{"formula": "TlGeCl2F", "sg": "P21/m", "xc": "hybrid DFT (HSE06)", "calculated lowest direct bandgap [eV]": 3.79}
{"formula": "Mg3MoO6", "sg": "R3", "case": "(11-20) surface", "xc": "band alignment in G0W0 (on r²SCAN's bands)", "IP (G0W0) [eV]": 8.82, "G0W0 electron affinity of the most stable surface [eV]": 4.37}
{"formula": "tungsten diarsenide (WAs2)", "sg": "C2/m, No. 12", "xc": "DFT (r2SCAN)", "ΔE_f [eV/atom]": -0.07}
{"formula": "AlAsO4", "sg": "I41md", "xc": "r²SCAN+rVV10", "B_0 [GPa]": 239, "measured": "AlAsO4 (low-quartz type, P3121): bulk modulus = 36 GPa (single crystal, single-crystal X-ray diffraction in diamond-anvil cell)"}
{"formula": "400-nm-thick Sr-containing Ga14In22N36 with a background doping of 3 × 10¹⁷ cm⁻³", "xc": "VASP (PBE+U)", "defect level above the VBM [eV]": 0.6852, "log₁₀ of the Shockley-Read-Hall (SRH) carrier lifetime [s]": -9.64, "open circuit voltage (Voc) [V]": 0.858, "log10 of the dark current density [A/cm²]": -9.81}
{"formula": "MgO/MnO/MgO/Mo(100) under 1% compressive strain", "xc": "Our DFT code (r²SCAN)", "electronic work function φ [eV]": 2.06, "E_order [meV]": 26.4, "film stress–thickness product [N/m]": 5.76, "interfacial work of separation [J m-2]": 2.47}
{"formula": "K3ZnH5", "sg": "I4/mcm, No. 140", "xc": "DFT (r2SCAN)", "calculated VBM–CBM gap [eV]": 4.17}
{"formula": "Si: silicon with 3 B added and 4 Si removed, in charge state −1, structure 51e3ad", "xc": "Our DFT code (PBEsol)", "ΔE vs. initial structure [eV]": -0.28}